Task: estimate the HSE12 result for Pt1 Sn4 in No. 68 (-0.5% uniaxial strain along [100]).
Answer: volume 23.3 Å³/atom
Experiment gives unstrained Pt1 Sn4 (Ccce) a volume of 23.39 Å³/atom (diffraction).

Q: What does GGA-PBEsol give for Cu1 F5 Fr2 in No. 123 (remark: doubtful)?
A: The volume is 21.8 Å³/atom.

Q: What does MACE-MPA-0 (machine-learned potential) give for Al2 Fe9 Ga1 in No. 12 (Immm order)?
A: The volume is 12.1 Å³/atom.

Q: What does r2SCAN+D3(BJ) give for C6 F4 I2 in No. 14 (-1% biaxial strain in the (001) plane)?
A: The volume is 17.6 Å³/atom.
In the lab, unstrained C6 F4 I2 (P21/c) shows a volume of 17.39 Å³/atom (180 K, diffraction).

Task: estimate the GGA-PBEsol result for Au6 Fe2 Ni1 in No. 12.
Answer: volume 15.2 Å³/atom

Task: estimate the r²SCAN result for Br1 Cl1 H4 Hg2 N2 in No. 25.
Answer: volume 16.1 Å³/atom

Q: What does r2SCAN+rVV10 give for gallium dibromide in No. 164?
A: The volume is 26.5 Å³/atom.

Q: What does DFT-LDA give for MgCdSe2 in I-42d?
A: The volume is 26.2 Å³/atom.

Task: estimate the MS1 result for Sc5FeAg4 in P4/mmm.
Answer: volume 19.0 Å³/atom

Q: What does GGA-PBEsol give for Li1 Nb1 Pt1 Zn1 in No. 216?
A: The volume is 14.3 Å³/atom.

Task: estimate the GGA-PBEsol result for Au2 In1 La4 Rh1 in No. 166 (at 4.5 GPa).
Answer: volume 24.3 Å³/atom

Task: estimate the PET-MAD-S 1.6 (machine-learned potential) result for LaCo2B2 in I4/mmm (+1.5% uniaxial strain along [001]).
Answer: volume 13.2 Å³/atom

Q: What does PET-OMat-S (machine-learned potential) give for Si5 Sn2 in No. 160?
A: The volume is 24.5 Å³/atom.

Q: What does GGA-PBEsol give for Al7 Co2 Mn2 in No. 12?
A: The volume is 13.2 Å³/atom.

Q: What does PET-MAD-S 1.6+D3(BJ) (machine-learned potential) give for Ag1 F6 V1 in No. 148?
A: The volume is 13.4 Å³/atom.

Q: What does DFT-LDA give for Au6 Sc1 Zn1 in No. 123?
A: The volume is 16.5 Å³/atom.

Q: What does GGA-PBEsol give for Au1 Ni2 Sn3 in No. 194?
A: The volume is 18.4 Å³/atom.

Task: estimate the GFN1-xTB (tight binding) result for ordered Si0.5Sn0.5 in No. 186.
Answer: volume 27.5 Å³/atom

Task: estimate the PET-OMat-S (machine-learned potential) result for Co2 Cu2 Ni1 in No. 12 (-2% uniaxial strain along [010]).
Answer: volume 11.1 Å³/atom

Q: What does HSE give for K3NbSe2Te2 in Fmm2?
A: The volume is 37.1 Å³/atom.

Q: What does GGA-PBEsol give for Br2 Ca1 Cl2 Rb2 in No. 139?
A: The volume is 34.3 Å³/atom.

Task: estimate the PET-MAD-S 1.6 (machine-learned potential) result for Al4 Pt2 Ti1 W1 in No. 25 (-2% biaxial strain in the (001) plane).
Answer: volume 14.9 Å³/atom

Task: estimate the MS-B86bl result for Zn2Fe3Ge in R-3m (spins parallel).
Answer: volume 13.2 Å³/atom

Task: estimate the r2SCAN+SOC result for Cd1 Cu2 Sn1 Te4 in No. 39.
Answer: volume 30.5 Å³/atom